Calculated properties

In experiments on CdTe (F-43m), the volume is 34.01 Å³/atom (diffraction). Calculations on zinc-blende cadmium telluride with r²SCAN+rVV10 yield a volume of 34.6 Å³/atom. Experimentally, NiMn (P4/mmm) has a = 2.6, c = 3.55 Å (L1_0, small primitive tetragonal cell). Calculations on tetragonal NiMn (P4/mmm, #123) with revPBE+D3 yield a lattice constant a of 2.516 Å and a lattice constant c of 3.549 Å.